1. stannite-type SnCdCu2Te4, uniaxial [001] strain of +0.8%: GGA-PBEsol volume per atom 29.5 Å^3/atom
2. HgCu2GeTe2SSe [Cm], uniaxial [001] strain of -2.4%: DFT-LDA volume per atom 23.7 Å^3/atom
3. Rb2PdF3Cl [Amm2]: WC volume per atom 22.5 Å^3/atom
4. rhombohedral graphite (C) [R-3m], under biaxial strain of -2.4% in the (0001) plane: r²SCAN+rVV10 volume per atom 8.2 Å^3/atom [expt.: unstrained C (R-3m): volume 8.74 Å³/atom (diffraction)]
5. AlGa2BP4 [Amm2]: DFT-LDA volume per atom 17.7 Å^3/atom
6. AlIn2N3 [P3m1], uniaxial [0001] strain of -1%: N12 volume per atom 13.5 Å^3/atom
7. Ag7Ir [Fm-3m]: HISS volume per atom 17.0 Å^3/atom
8. GaAl3SbAs3 [R3m], -3.6% uniaxial strain along [1-100]: SCAN+rVV10 volume per atom 23.7 Å^3/atom
9. ZnMgSrSi2 [I-4m2]: HSE volume per atom 20.8 Å^3/atom
10. Ni2AuLa2 [Immm]: HSE volume per atom 21.2 Å^3/atom
11. Ga2LiKS4 [I-4]: r²SCAN volume per atom 22.9 Å^3/atom
12. CdTa3 [Cmmm]: r²SCAN volume per atom 18.5 Å^3/atom
13. Mn2GaC MAX phase [P63/mmc]: DFT-LDA volume per atom 10.3 Å^3/atom
14. ZnNbTi2 [I4/mmm]: vdW-DF2 volume per atom 17.4 Å^3/atom
15. ZnPd2Al4 [Cmmm]: r²SCAN volume per atom 15.5 Å^3/atom
16. NiCaF6 [R-3], uniaxial [1-100] strain of +4.5%: DFT-LDA volume per atom 11.2 Å^3/atom
17. ZrWCoSi2 [I-4m2], +1.5% biaxial strain in the (110) plane: HSE (remark: doubtful) volume per atom 15.7 Å^3/atom
18. MoNbB2 [Amm2]: GGA-PBEsol volume per atom 10.7 Å^3/atom
19. ZrSrO2S [P4mm]: rSCAN volume per atom 18.5 Å^3/atom
20. Zn4HgSeTe4 [Cm], under biaxial strain of +0.75% in the (001) plane: GGA-PBEsol volume per atom 28.0 Å^3/atom
21. LaLu3O6 [R3]: GGA-PBEsol volume per atom 14.2 Å^3/atom
22. ordered Sn0.5Ge0.5 [P3m1]: r²SCAN volume per atom 29.1 Å^3/atom
23. In6Hf4ZnMg [C2/m]: SevenNet-0 (machine-learned potential) volume per atom 21.3 Å^3/atom
24. Ga5PN3Sb [Imm2]: optPBE-vdW volume per atom 16.6 Å^3/atom